[an optimally tuned hybrid (PBE-based, with a spin-orbit correction)] Na4HgAs2 (space group R-3m, no. 166): computed lowest direct band gap minus fundamental band gap from the optimally tuned hybrid = 0.20 eV
[DD-r²SCANH with spin-orbit coupling] K2OsNCl5 (space group Pnma, no. 62): computed energy gap = 4.80 eV
[r²SCAN] Sc3Mg3RhPd2 (space group P-62m, no. 189): E_form = -0.60 eV per atom
[r²SCAN] LaCuGe3 (space group I4mm, no. 107): crystal density = 7.09 g/cc, decomposition energy ΔE_d (compound minus competing phases) = 102 meV/atom, cohesion energy = 4.33 eV per atom, electronic density of states at the Fermi level N(E_F) = 0.31 per eV per atom
[r²SCAN] wurtzite-stannite Cu2CdSiSe4: volume per atom = 22.4 Å³/atom
[Boltzmann equation in r²SCAN] niobium oxyphosphate (NbO(PO4)) (space group P4/n, no. 85): relative coherence contribution to the lattice thermal conductivity at 600 K (BTE, r2SCAN) = 9 %, directionally averaged lattice contribution to the thermal conductivity at 600 K (DFT, r2SCAN) = 4.7 W/m-K, max-to-min anisotropy ratio of the phonon thermal conductivity at 600 K from r²SCAN BTE calculations = 1.51, minimum principal component of κ_ph(600 K) from the BTE at the r²SCAN level = 3.52 W/m-K, average phonon broadening relative to mode frequency at 600 K from the BTE with the r2SCAN functional = 3.2 %
[linear response in r²SCAN] Zr5Pb3S (space group P6_3/mcm, no. 193): λ_e-ph = 0.32
[Boltzmann equation in r²SCAN] ScAlF6 (space group P312, no. 149), temperature: 300: directionally averaged lattice contribution to the thermal conductivity at 300 K (DFT, r2SCAN) = 10.8 W/m-K
[r²SCAN+rVV10, from the optical spectrum] Ta2Si3Te (space group Cmcm): Drude plasma energy ħω_p = 3.32 eV
[r²SCAN] MgPtCd2 (space group Fm-3m, no. 225): net magnetic moment μ = 0.00 μ_B/atom
[anisotropic Eliashberg theory in PBEsol] Mg4Rh2H11 (space group P4mm): superconducting critical temperature T_c (anisotropic Migdal–Eliashberg) = 9.7 K
[r²SCAN+rVV10, Reuss's bound at 300 K] rock salt ytterbium telluride: r2SCAN Reuss-averaged bulk modulus at 300 K = 43.4 GPa; vs lab value: bulk modulus 46 GPa (powder, high-pressure X-ray diffraction)